With HSE06, we obtain for Bi2CaCdK2 [P-4m2] a computed E_gap of 0.60 eV.

Calculations on AuCsMgTe2 [Cmme] with MACE-MPA-0 (machine-learned potential) yield a volume of 37.6 Å³ per atom.

With optB88-vdW, we obtain for NbRe2Zr [P4/mmm] ([100]–[001] shear strain: +2.25%) a D(E) averaged from about 0.2 eV below to about 0.2 eV above E_F of 0.620 states/eV per atom and an average v_F of 5.250 10⁵ m/s.

With HSE06, we obtain for rock-salt cadmium selenide (biaxially strained by +2% in the (001) plane) a lowest Γ-point phonon frequency excluding acoustic modes (imaginary reported as negative) of 40.33 1/cm.

Calculations on Al2B3N5 [Imm2] (P = 9 GPa) with PBEsol yield a lowest Γ-point phonon frequency excluding acoustic modes (imaginary reported as negative) of 244.2 1/cm, an average κ_L at 300 K of 129.7 W/mK and a directionally averaged lattice thermal conductivity at 300 K without isotope scattering of 134.9 W/mK.

With HSE06, we obtain for Br6Cs2KMo [Fm-3m] a volume of 38.0 Å³ per atom.

With HSE12s, we obtain for As2ScSi2Zr [P4mm] a computed E_gap of 0.00 eV.

With PBEsol, we obtain for potassium peroxydicarbonate (KCO3) [R-3c] a compression modulus of 18 GPa.

With SevenNet-l3i5 (machine-learned potential), we obtain for BeCd4Se2Te3 [Cm] a lowest Γ-point phonon frequency excluding acoustic modes (imaginary reported as negative) of 28.26 1/cm.

With r2SCAN+D3(BJ)-ATM, we obtain for In2NTi6 [P-3m1] (using the Ti6Al2N cell parameters) a computed E_gap of 0.00 eV.

Calculations on Sn2Cd2STe2Se [Pm] with vdW-DF2 yield a volume of 32.7 Å³ per atom.

With r2SCAN, we obtain for C40 chromium disilicide [P6222] (biaxially strained by -0.5% in the (0001) plane) (remark: without LO-TO splitting) a highest-frequency Γ mode without LO–TO splitting of 496 1/cm. In experiments on unstrained CrSi2 (P6422), the highest zone-centre phonon is 456 cm⁻¹ (single crystal, 295 K, circularly polarised Raman).

With optB88-vdW, we obtain for magnesium nitride (Mg3N2) [P63/mmc] (+3% biaxial strain in (0001), no Poisson relaxation) an E_strained − E_unstrained of 19.58 meV/atom and a mean biaxial stress (tension positive) of 7.339 GPa.

With vdW-DF3-opt2, we obtain for HgNa2SiTe4 [I-42m] a C11 of 29.10 GPa, a C12 of 25.00 GPa, a C13 of 19.34 GPa, a C33 of 39.40 GPa and a C44 of -5.97 GPa.

With r2SCAN+rVV10, we obtain for CdMg4S2Te3 [Cm] a volume of 28.9 Å³ per atom.

Calculations on As3CuZr2 [P-4m2] with r2SCAN (remark: without LO-TO splitting) yield a highest-frequency Γ mode without LO–TO splitting of 250 1/cm.

With r2SCAN, we obtain for AlMg6Zn [Pm-3] a volume of 20.4 Å³ per atom.

With HSE06, we obtain for L12 GaPt3 a lowest Γ-point phonon frequency excluding acoustic modes (imaginary reported as negative) of 100.0 1/cm.

With PBEsol, we obtain for Li3MoS3F3 [R3] an electron effective mass m* of 0.81 m_e.

With PET-MAD-S 1.6 (machine-learned potential), we obtain for AgAsKRb [P21/m] a compression modulus of 22 GPa.

With LAK, we obtain for AlGeSi2 [Cm] a D(E) averaged from about 0.2 eV below to about 0.2 eV above E_F of 0.257 states/eV per atom and an average v_F of 9.668 10⁵ m/s.

Calculations on BrCl5Cs2Ge [I4mm] with r2SCAN yield a lowest Γ-point phonon frequency excluding acoustic modes (imaginary reported as negative) of 48.90 1/cm, a direction-averaged optical dielectric constant of 2.841 and a n_avg (long-wavelength limit, mean over directions) of 1.686.

Calculations on MgNbTi2 [P4/mmm] with PBEsol yield a D(E) averaged from about 0.2 eV below to about 0.2 eV above E_F of 1.275 states/eV per atom, an average v_F of 2.595 10⁵ m/s, a polycrystalline shear modulus in the Voigt-Reuss-Hill approximation of 32.28 GPa, an aggregate Young's modulus Y (VRH) of 85.86 GPa, a C11 of 130.0 GPa and a C12 of 101.8 GPa.

With r2SCAN, we obtain for T′-lanthanum cuprate (biaxially strained by +1% in the (001) plane) a room-temperature resistivity of 38.9 μΩ-cm.